formula & symmetry & system & functional & remark & result & measured \\
\hline
SnPb$_{6}$Si & P3m1, No. 156 & - & AM05 & - & electronic DOS in a window of about ±0.2 eV centered on the Fermi energy 0.355 states/eV per atom & - \\
Ca$_{2}$HfZrSbP$_{3}$ & Pm, No. 6 & (001) in-plane biaxial strain of -0.5% & r2SCAN & - & calculated E$_{gap}$ 0.00 eV & - \\
Mo2InSn3 & Fmm2 & - & r2SCAN & - & heat of formation 0.11 eV per atom & - \\
CdSnS$_{2}$ & P6$_{3}$mc, No. 186 & - & rVV10 & - & frequency of the lowest Γ-point optical mode (negative values denote imaginary frequencies) 19.03 cm-1 & - \\
BaSr$_{3}$Au$_{2}$O$_{4}$I$_{2}$ & Cm, No. 8 & - & HSE06 & - & calculated E$_{gap}$ 3.58 eV & - \\
SrGaAlS$_{4}$ & P4/nbm, No. 125 & - & PBEsol & - & electron effective mass 0.37 m_0 & - \\
monoclinic copper germanium sulphide & - & uniaxial strain ∥ [001]: +0.8% & PBEsol & - & frequency of the lowest Γ-point optical mode (negative values denote imaginary frequencies) 67.29 cm-1 & - \\
In2Ga2STe3 & P3m1 & +3% biaxial strain in the (0001) plane, other dimensions held & r2SCAN+D3(BJ) & - & strain-induced change in total energy 14.89 meV per atom; mean in-plane stress (negative in compression) 2.418 GPa & - \\
PdCu$_{4}$Sb & F$\bar{4}$3m, No. 216 & - & HSE06 & - & cell volume per atom 14.1 Å³/atom & - \\
NiSe$_{2}$ (nickel diselenide) & P$\bar{3}$m1, No. 164 & - & rVV10 & - & electronic DOS in a window of about ±0.4 eV centered on the Fermi energy 0.519 states/eV per atom; highest Gamma-point phonon wavenumber of the calculated cell 246.0 cm-1 & - \\
V$_{3}$RuN & Pm$\bar{3}$m, No. 221 & - & HSE12s & - & electronic DOS in a window of about ±0.2 eV centered on the Fermi energy 0.642 states/eV per atom & - \\
TaWMo$_{2}$C$_{4}$ & P3m1, No. 156 & - & r2SCAN & - & a-axis length 2.941 Å; c 11.35 Å; density 11.81 g/cc; mean nearest-neighbour distance 2.196 Å & - \\
In3N2 & C2/m & - & r2SCAN+D3(BJ) & - & cell volume per atom 15.1 Å³/atom & - \\
LuO (lutetium monoxide) & P6$_{3}$/mmc, No. 194 & lattice parameters set to ScO values & LAK & - & electronic DOS in a window of about ±0.2 eV centered on the Fermi energy 0.273 states/eV per atom & - \\
HgMgSe$_{2}$ & Pmc2$_{1}$, No. 26 & (001) in-plane biaxial strain of +2.4% & HSE06 & - & a-axis length 4.412 Å; cell parameter along the b axis 7.567 Å; c 6.867 Å; density 5.546 g/cc; mean nearest-neighbour distance 2.621 Å; minimum distance from Hg to its nearest neighbors 2.686 Å & - \\
NaLiAg$_{2}$HfS$_{4}$ & P$\bar{4}$2m, No. 111 & (001) in-plane biaxial strain of +1% & rev-vdW-DF2 & - & strain-induced change in total energy 1.063 meV per atom; mean in-plane stress (negative in compression) 0.676 GPa & - \\
La$_{2}$Se$_{3}$ (lanthanum sesquiselenide) & R$\bar{3}$c, No. 167 & - & HSE06 & - & calculated lowest direct bandgap 3.240 eV & La2Se3 (I-43d): band gap 2.3 eV \\
VPt & Cmmm & - & SevenNet-l3i5 (machine-learned potential) & - & cell volume per atom 14.4 Å³/atom & VPt (P4/mmm): volume 14.08 Å³/atom (diffraction) \\
ZnAlBO4 & I-4 & - & PBEsol & - & calculated E$_{gap}$ 4.00 eV & - \\
BaAg$_{3}$Pb & Fmm2, No. 42 & - & r2SCAN & - & cell volume per atom 27.1 Å³/atom & - \\
hcp metallic lead & P6$_{3}$/mmc, No. 194 & - & PBEsol & - & bulk modulus K 48 GPa & bulk modulus 46.63 GPa (hcp, high-pressure phase, extrapolated to zero pressure, diamond anvil XRD) \\
BaCa$_{3}$Ir$_{2}$Ag$_{2}$N$_{2}$ & Fmmm, No. 69 & - & r2SCAN-L & - & cell volume per atom 21.0 Å³/atom & - \\
TlTeH & P$\bar{1}$, No. 2 & - & r2SCAN+rVV10 & doubtful: it relaxed to a cell whose proportions differ from the given one's by over 8% & electron effective mass 0.31 m_0 & - \\
Ag$_{2}$GeTe$_{2}$S & Cmc2$_{1}$, No. 36 & at a pressure of 3 GPa & GAM & - & calculated E$_{gap}$ 0.20 eV & - \\
Mg$_{2}$CdZnO$_{4}$ & P$\bar{4}$m2, No. 115 & uniaxial strain ∥ [001]: +1% & WC & - & calculated E$_{gap}$ 1.30 eV & - \\
BaCo2Sb2 & Fmmm & - & PBEsol+SOC & - & calculated E$_{gap}$ 0.00 eV & - \\
ZrInAl$_{2}$ & P4/mmm, No. 123 & - & PBEsol & - & bulk modulus K 99 GPa & - \\
YScIn$_{2}$N$_{4}$ & C2/m, No. 12 & - & PBEsol & - & frequency of the lowest Γ-point optical mode (negative values denote imaginary frequencies) 118.5 cm-1; average electronic part of the relative permittivity 9.064; n$_{avg}$ (long-wavelength limit, mean over directions) 3.011 & - \\
SrCuBiS$_{3}$ & Cmcm, No. 63 & - & PBEsol & - & calculated E$_{gap}$ 1.55 eV & - \\
CaNiGe & P4/nmm, No. 129 & - & HSE06 & without LO-TO splitting & top zone-centre optical mode 225 cm-1 & - \\
gahnite (zinc aluminate) & - & (110) in-plane biaxial strain of -3% & PBEsol & - & frequency of the lowest Γ-point optical mode (negative values denote imaginary frequencies) 189.3 cm-1; average electronic part of the relative permittivity 3.450; n$_{avg}$ (long-wavelength limit, mean over directions) 1.857 & unstrained ZnAl2O4 (gahnite, Fd-3m): refractive index 1.78 (at 589 nm) \\
zircon (ZrSiO$_{4}$) & - & - & PBEsol & - & cell volume per atom 10.9 Å³/atom & volume 10.95 Å³/atom (diffraction) \\